Computed values

With DFT-LDA, we obtain for Hg1 Se1 Te3 Zn3 (Pmm2) (remark: doubtful) a mh* (harmonic average over directions) of 0.430 m_e.
Calculations on Cs2RbTlPd2S4 (Cm) with r2SCAN+SOC yield a calculated direct band gap of 1.518 eV.
Calculations on Au1 Ba1 Pt1 Zn2 (I4mm) with GGA-PBEsol yield a min. optical phonon freq. at Γ (imag. as negative) of 58.44 1/cm, a ρph(300 K) in the ab plane of 18.69 μΩ·cm, a phonon-limited electrical resistivity ρc at 300 K of 21.66 μΩ·cm, an electron-phonon mass enhancement parameter λ of 0.448 and a 300 K electron mean free path of 7.389 nm.
With GGA-PBEsol, we obtain for Nb1 Ru3 (P63/mmc) a min. optical phonon freq. at Γ (imag. as negative) of -47.07 1/cm.
With GGA-PBEsol, we obtain for As1 Cu1 Ni1 (F-43m) a second-order elastic constant C44 of 19.55 GPa, a Drude ħω_p (rms average over x, y and z) of 6.928 eV, a ρ × λ (directional average) of 6.993 10⁻¹⁶ Ω m², a ν (Hill average) of 0.447, a speed of sound (longitudinal, polycrystalline) of 4.597 km/s and a transverse sound velocity vt of the polycrystalline aggregate of 1.419 km/s.
Calculations on Au1 Nb1 Sc1 Ti1 (P4mm) with PET-OMat-S (machine-learned potential) yield a bulk modulus of 108 GPa.
Calculations on Co1 Nb2 (I4/mcm) with HSE06 hybrid DFT yield an atomic volume of 15 Å³/atom.
Calculations on diamond-cubic Ge (Fd-3m) (at 2 GPa) with r2SCAN+D3(BJ) yield an atomic volume of 22 Å³/atom. Measurements on Ge (Fd-3m) at ambient pressure find a volume of 22.64 Å³/atom (298 K, diffraction).
With r2SCAN meta-GGA, we obtain for Al6 Ca1 Pd1 (P4/mmm) (-1.6% biaxial strain in the (001) plane) (remark: without LO-TO splitting) a highest-frequency Γ mode without LO–TO splitting of 398 1/cm.
Calculations on Bi4 Rh4 S1 Se3 (R3) (-0.8% uniaxial strain along [11-20]) with HSE06 hybrid DFT yield a calculated direct band gap of 1.266 eV.
With GGA-PBEsol, we obtain for Be2 Cd1 Se4 Zn1 (Pc) a static dielectric constant ε0 of 9.
Calculations on Ca5MgGe2O2 (Imm2) with SG4 yield an atomic volume of 20 Å³/atom.
With OFR2, we obtain for Ge4 Si1 (R3m) (remark: doubtful: it includes the strain energy of another functional's geometry) a formation energy of 0.0 eV per atom.
Calculations on BiInO3 (Pna21) (+2.4% biaxial strain in the (001) plane, other dimensions held) with HSE06 hybrid DFT yield a calculated band-gap energy of 4.1 eV.
With SOGGA, we obtain for In1 Mg7 (Fm-3m) a min. optical phonon freq. at Γ (imag. as negative) of 90.26 1/cm.
With HSE06 hybrid DFT, we obtain for Al1 Ir1 Ti1 Zn1 (F-43m) a calculated band-gap energy of 0.7 eV.
Calculations on Rh2 Ti1 Zn1 (Fm-3m) with r2SCAN meta-GGA yield an atomic volume of 14 Å³/atom.
Calculations on Ag1 Li1 S1 (Cmme) with rSCAN yield a formation energy of -0.8 eV per atom.
With r2SCAN meta-GGA, we obtain for La1 Li1 Na1 Te4 Y1 (P2/m) a calculated band-gap energy of 1.6 eV.
With HSE06 hybrid DFT, we obtain for In5 Ni1 Ti1 (P4/mmm) (remark: without LO-TO splitting) a highest-frequency Γ mode without LO–TO splitting of 195 1/cm.
Calculations on Cu1 Ge1 P1 S1 (R3m) (on the lattice of CuGePSe) with r2SCAN meta-GGA yield a D(E) averaged from about 0.2 eV below to about 0.2 eV above EF of 0.056 states/eV per atom.
With HSE06 hybrid DFT, we obtain for Cu2 Ge1 Ti1 (P4/mmm) a min. optical phonon freq. at Γ (imag. as negative) of 101.5 1/cm.
With r2SCAN meta-GGA, we obtain for rocksalt barium monotelluride (Fm-3m) (at 1 GPa) an atomic volume of 43 Å³/atom. Experimentally, BaTe (Fm-3m) at ambient pressure has a volume of 42.62 Å³/atom (diffraction).
Calculations on Y3Sc2GaN6 (P4/mmm) with HSE12 (remark: without LO-TO splitting) yield a highest-frequency Γ mode without LO–TO splitting of 746 1/cm.
With DFT-LDA, we obtain for Mo1 S3 Se5 W3 (P3m1) an atomic volume of 19 Å³/atom.
Calculations on Ba1 Sn3 Te4 (Cmmm) with GGA-PBEsol yield an atomic volume of 34 Å³/atom.
With HISS, we obtain for LaCuTe (P4/nmm) (on the lattice of LaAuTe) a calculated band-gap energy of 0.0 eV.
Calculations on Ag3 I5 In2 (C2/m) with r2SCAN meta-GGA (remark: doubtful) yield a mh* (harmonic average over directions) of 0.701 m_e.
Calculations on Ag5 Ga1 Sr1 (I-4m2) with GGA-PBEsol yield an electrical resistivity at 300 K of 20 μΩ·cm.
With PET-OMAD-S (machine-learned potential), we obtain for stannite Ag2ZnSiS4 an isotropic shear modulus μ (Hill approximation) of 22.76 GPa, an isotropic Young's modulus in the Voigt–Reuss–Hill (VRH) scheme of 61.57 GPa, a second-order elastic constant C11 of 84.67 GPa, a second-order elastic constant C12 of 58.42 GPa, a second-order elastic constant C13 of 60.35 GPa and a second-order elastic constant C33 of 101.2 GPa.
Calculations on Mo1 Rh1 Ru1 W1 (Pmmm) with HSE06 hybrid DFT yield a formation energy of -0.1 eV per atom.
With r2SCAN meta-GGA, we obtain for IrB2 (Pmmn) an atomic volume of 10 Å³/atom.